GGA-PBEsol run on Ga2Al5P4Bi3 (R3m, rhombohedral) finished: atomic volume = 24.8 Å³/atom
r²SCAN run on Al4AsSb3 (P3m1), +1.5% uniaxial strain along [0001] finished: energy relative to the unstrained structure = 2.264 meV per atom, axial stress under uniaxial loading (tensile positive) = 1.734 GPa
rVV10 run on ScIn3O4Cl2Br2 (Fmm2) finished: compression modulus = 38 GPa
PET-OMat-S (machine-learned potential) run on CGe5 (P3m1, trigonal) finished: atomic volume = 19.9 Å³/atom
r2SCAN+rVV10 run on KSbS2 (C2/c, monoclinic) (remark: doubtful: it includes the strain energy of another functional's geometry) finished: formation enthalpy = -0.92 eV per atom
GGA-PBEsol run on BaPdIn2 (Cmcm) finished: atomic volume = 27.2 Å³/atom
HSE run on InAl3P2Sb2 (R3m, rhombohedral), +1.5% biaxial strain in (0001), no Poisson relaxation finished: theoretical E_g = 1.07 eV
MEAM (force field) run on manganese (R-3m, rhombohedral), at 10 GPa finished: atomic volume = 11.7 Å³/atom; vs experiment: Mn (I-43m) at ambient pressure: volume = 12.21 Å³/atom (298 K, diffraction)
r²SCAN run on Cd3ZnSeTe3 (R3m, rhombohedral), -2.25% (10-10) biaxial strain finished: energy relative to the unstrained structure = 7.267 meV per atom, average in-plane stress (σ_xx + σ_yy)/2 (tensile > 0) = -1.631 GPa
r²SCAN run on MgTi2Ir3 (P4/mmm) (remark: without LO-TO splitting) finished: highest optical phonon frequency at Γ = 339 1/cm
r²SCAN run on Pb4Sn2SeTe5 (P3m1, trigonal) (remark: doubtful) finished: harmonic mean of the directional hole effective masses = 0.106 mₑ
LDA run on LiBa2AgBi2 (P-6m2, hexagonal) finished: atomic volume = 30.9 Å³/atom